Q: What does r2SCAN give for Li2SrSnTe2Se2 (Fmm2)?
A: The average ε∞ is 6.131 and the directionally averaged long-wavelength refractive index is 2.476.

Q: What does PET-OMAD-S (machine-learned potential) give for Sc4Cu3Ru (Im-3m)?
A: The bulk modulus is 105 GPa.

Q: What does DD-RSH-CAM+SOC give for LuYO3 (P21/m)?
A: The calculated band gap is 5.25 eV.

Q: What does PBEsol give for In2GaAsSb2 (P-4m2)?
A: The Hill-averaged shear modulus GH is 24.41 GPa, the isotropic Young's modulus in the Voigt–Reuss–Hill (VRH) scheme is 62.85 GPa, the stiffness matrix element C11 is 85.18 GPa, the stiffness matrix element C12 is 24.46 GPa, the stiffness matrix element C13 is 37.99 GPa and the stiffness matrix element C33 is 72.18 GPa.

Task: estimate the PBEsol result for Au2NiAg3In2 (C222).
Answer: electronic density of states near the Fermi level (within about 0.4 eV) 0.403 states/eV per atom, highest zone-center phonon frequency of the computed cell 184.2 cm⁻¹ and mixing enthalpy with respect to I-4m2 AuAg2In and I-4m2 AuNi2In 33.81 meV/atom

When unstrained PbS (Fm-3m) is measured, the volume is 26.15 Å³/atom (diffraction).
Q: What does PET-OMAD-S (machine-learned potential) give for galena (PbS) (ε_biax = -2% in the (111) plane)?
A: The volume is 25.3 Å^3/atom.

Q: What does PBEsol give for BeHgPb2As4 (I-42m) (remark: without LO-TO splitting)?
A: The highest-frequency Γ mode without LO–TO splitting is 485 cm⁻¹.

Task: estimate the PBEsol result for Zr4AlC2As (P-6m2) (using the Zr4SnC2As cell parameters).
Answer: phonon-limited basal-plane resistivity at 300 K 28.37 uOhm cm, phonon contribution to the c-axis resistivity at 300 K 84.97 uOhm cm, e-ph coupling constant 0.460 and average distance an electron travels between collisions at 300 K 4.541 nm

Q: What does r2SCAN give for PbTe3 (P4/mmm) (on the lattice of SnTe3)?
A: The wavenumber of the lowest-lying optical phonon at the Brillouin zone centre (negative if imaginary) is 34.56 cm⁻¹.

Q: What does LDA give for PbSn5Te6 (C2/m) (remark: without LO-TO splitting)?
A: The highest-frequency Γ mode without LO–TO splitting is 123 cm⁻¹.

Task: estimate the r2SCAN+D3(BJ)-ATM+SOC result for VSn2S3Se3 (R3) (ε_biax = +1.2% in the (0001) plane).
Answer: volume 23.6 Å^3/atom

Task: estimate the LDA result for HfPd2Mg (P63/mmc) (remark: doubtful: it includes the strain energy of another functional's geometry).
Answer: formation enthalpy -0.66 eV per atom

Q: What does r2SCAN+D3(BJ)-ATM+SOC give for LuBS3 (C2/m)?
A: The electron effective mass is 0.84 m0.

Task: estimate the PBEsol result for TiCr2 (Fd-3m) (+3.38% shear strain between [001] and [110]) (remark: without LO-TO splitting).
Answer: highest-frequency Γ mode without LO–TO splitting 425 cm⁻¹

Q: What does HSE06 give for In3NAs2 (P3m1) (-3% uniaxial strain along [0001])?
A: The electronic density of states near the Fermi level (within about 0.2 eV) is 0.066 states/eV per atom.

Task: estimate the LDA result for Be2Mg2SeTe3 (P-4m2) (remark: doubtful).
Answer: hole effective mass (harmonic mean over directions) 0.385 m0

Task: estimate the r2SCAN result for ZrPtGa (P63/mmc).
Answer: wavenumber of the lowest-lying optical phonon at the Brillouin zone centre (negative if imaginary) 41.34 cm⁻¹

Q: What does HSE06+D3 give for Te2P2Se (R-3m)?
A: The calculated Eg (direct) is 0.773 eV.

Q: What does PET-OMat-S (machine-learned potential) give for NaAsS2 (Cc)?
A: The Hill-averaged shear modulus GH is 11.49 GPa, the isotropic Young's modulus in the Voigt–Reuss–Hill (VRH) scheme is 27.79 GPa, the Poisson's ratio from the Hill-averaged bulk and shear moduli is 0.209, the longitudinal acoustic velocity (polycrystalline average) is 3.398 km/s, the polycrystalline transverse sound velocity is 2.061 km/s and the Debye temperature (elastic) is 232.3 K.

Q: What does PET-MAD-S 1.6 (machine-learned potential) give for In2AsAlSb4 (Pm)?
A: The Hill-averaged shear modulus GH is 7.13 GPa, the isotropic Young's modulus in the Voigt–Reuss–Hill (VRH) scheme is 20.19 GPa, the Poisson's ratio from the Hill-averaged bulk and shear moduli is 0.416, the longitudinal acoustic velocity (polycrystalline average) is 3.104 km/s, the polycrystalline transverse sound velocity is 1.179 km/s and the Debye temperature (elastic) is 124.0 K.

Q: What does PBEsol give for FeN4 (P-1)?
A: The electronic density of states near the Fermi level (within about 0.2 eV) is 0.340 states/eV per atom, the spin polarisation in the vicinity of the Fermi level is -43.91 % and the maximum site-projected spin moment is 0.111 μ_B.

Task: estimate the PET-MAD-S 1.6 (machine-learned potential) result for K2LaBiSe4 (P2/m).
Answer: volume 31.5 Å^3/atom

Task: estimate the r2SCAN result for TaNbCuAl3 (R3m) (+1% [1-100] uniaxial strain).
Answer: E_strain 1.421 meV/atom and axial stress under uniaxial loading (tensile positive) 3.001 GPa

Q: What does r2SCAN+D3(BJ) give for Ga4Te5Se (Cm)?
A: The highest zone-center phonon frequency of the computed cell is 254.2 cm⁻¹.

Task: estimate the r2SCAN result for BaCaPF (P4/nmm).
Answer: wavenumber of the lowest-lying optical phonon at the Brillouin zone centre (negative if imaginary) 42.48 cm⁻¹

Task: estimate the TPSS result for MgZnSe2 (Pmn21).
Answer: hole effective mass (harmonic mean over directions) 0.508 m0

Task: estimate the r2SCAN result for LaGaZn (C2/m) (using the LaGaAl cell parameters).
Answer: e-ph coupling constant 0.798 and average distance an electron travels between collisions at 300 K 2.795 nm

Q: What does r2SCAN+D3(BJ) give for W3S5Se (P3m1)?
A: The volume is 18.4 Å^3/atom.

Q: What does PBEsol give for Nb4Au3 (P6/mmm) (on the lattice of Nb4Cu3) (remark: without LO-TO splitting)?
A: The highest-frequency Γ mode without LO–TO splitting is 380 cm⁻¹.

Task: estimate the PBEsol result for Co2Al2Si (P-3m1) (-2% uniaxial strain along [0001]).
Answer: volume 12.5 Å^3/atom

Task: estimate the PBEsol result for Mg2HgO3 (P4/nmm).
Answer: formation enthalpy -1.85 eV per atom

Task: estimate the r2SCAN+D3(BJ) result for AsFCl2 (Cm) (remark: doubtful: it relaxed to a cell whose proportions differ from the given one's by over 8%).
Answer: calculated Eg (direct) 4.397 eV